Simulation summary

monoclinic Na3CeSn2Se6 in C2/m, No. 12 | r2SCAN+rVV10 | atomic volume 25.7 Å^3/atom
orthorhombic NaAgSrI4 in Imma, No. 74 | r2SCAN+rVV10 | atomic volume 38.8 Å^3/atom
Ba2Sr2Ca15 in R-3m | r2SCAN | atomic volume 49.8 Å^3/atom
tetragonal HfZr2Ni4Bi4 in I-42m, No. 121 | r2SCAN | atomic volume 21.3 Å^3/atom
C4H2KN5O6 in P21/c | r2SCAN+rVV10 | atomic volume 11.2 Å^3/atom [lab value: volume = 11.54 Å³/atom (110 K, diffraction)]
monoclinic ZrTi2Ni2Pd2As4 in Pm, No. 6 | r2SCAN | atomic volume 16.1 Å^3/atom
rhombohedral ZnAlPSe in R3m, No. 160 | r2SCAN | atomic volume 21.5 Å^3/atom
RbMnScS3 in Cmcm | r2SCAN | atomic volume 24.2 Å^3/atom
LaMgSi in Pnma | r2SCAN | atomic volume 24.4 Å^3/atom
rhombohedral Sc8GeAs3Te4 in R-3m, No. 166 | r2SCAN | atomic volume 23.0 Å^3/atom
monoclinic CaTmAgTe3 in P21/m, No. 11 | r2SCAN+rVV10 | atomic volume 29.1 Å^3/atom
PrCd11 in Pm-3m | r2SCAN | atomic volume 22.6 Å^3/atom